PET-MAD-S 1.6+D3(BJ) (machine-learned potential) gives ordered Al₀.₅Ga₀.₅PS₃Se [P1, #1] a mean atomic volume of 23 Å3/atom.

PBEsol gives Bi₂CaSr₄O₂ [P4/mmm, #123] a compression modulus of 47 GPa.

HSE06 predicts that a (010)-oriented film of SnTa₅ (slab thickness ca. 14 Å, Miller indices {110} referred to the underlying cubic lattice) has a D(E) averaged from about 0.2 eV below to about 0.2 eV above EF of 0.646 states/eV per atom.

HISS gives the (010) surface of AlPt₃Fe₂ [Cmmm, #65] (17.5 Å thick film) a theoretical band gap of 0.0 eV.

HSE06 gives the (110) surface of IrCo2Ni2Al5 [P4mm] (4.1 Å film) a spin polarisation near the Fermi level of -10.02 % and a maximum spin magnetic moment on a single atom of 1.825 μ_B.

PBEsol gives the Hg_Al defect (site 2 of 3) in Al₃In₂ScN₆ [Cm, #8] (sublattice concentration 1/9) a substitution energy E_sub of 6.4 eV.

PBEsol gives MgP₄ (magnesium tetraphosphide) [P2₁/c, #14] a median photon energy hν for optical transitions of 4.101 eV.

r2SCAN gives ordered Zn₀.₇₅Hg₀.₂₅S₀.₇₅Te₀.₁₂₅Se₀.₁₂₅ [Imm2, #44] a ΔEf of -0.7 eV atom⁻¹.

In experiments on La2Sb (I4/mmm), the formation enthalpy is -293.8 kJ/mol, or -1.015 eV/atom (300 K, direct-reaction isoperibol calorimetry). PBEsol predicts that La₂Sb [Pnma, #62] (remark: doubtful: it relaxed to a cell whose proportions differ from the given one's by over 8%) has a ΔEf of -0.9 eV atom⁻¹.

r2SCAN predicts that the V_Pd× defect (site 2 of 5) in AuPd₁₄Sc [P4/mmm, #123] (32-atom host supercell) has a D(E) averaged from about 0.4 eV below to about 0.4 eV above EF of 1.215 states/eV per atom.

PBEsol predicts that NiFeHf₆ [I4/mmm, #139] has a C33 of 179.8 GPa, a C44 of 60.89 GPa, an isotropic Poisson ratio (VRH) of 0.316, a polycrystalline P-wave velocity of 3.909 km/s, a polycrystalline shear wave velocity of 2.030 km/s and a θD from elastic constants of 257.1 K.

TM predicts that the (101) surface of ScBaSi [P4/nmm, #129] (8.0 Å thick film) has a work function of 3.4 eV.

PBEsol predicts that the Ir_Cu× defect in Ga₂CuNiIr₂Ti₂ [P-4m2, #115] (32-atom cell, μi = μi(pure element)) has an energy of formation of -1.2 eV.

PBEsol predicts that a (110)-oriented film of Rh₈W (slab thickness ca. 11 Å, Miller indices {100} referred to the underlying cubic lattice) has a unit-cell edge length a of 3.796 Å, a b of 11.40 Å, a ⟨dNN⟩ of 2.627 Å and a thickness t measured between outermost atomic centres of 9.356 Å.

HSEsol predicts that the (11-20) surface of EuCdPb [P63mc] (5.0 Å film) has a maximum spin magnetic moment on a single atom of 6.980 μ_B.

HSE12 predicts that a neutral Au vacancy in Y2AuZn [P4/mmm] (32-atom cell) has a D(E) averaged from about 0.4 eV below to about 0.4 eV above EF of 0.455 states/eV per atom.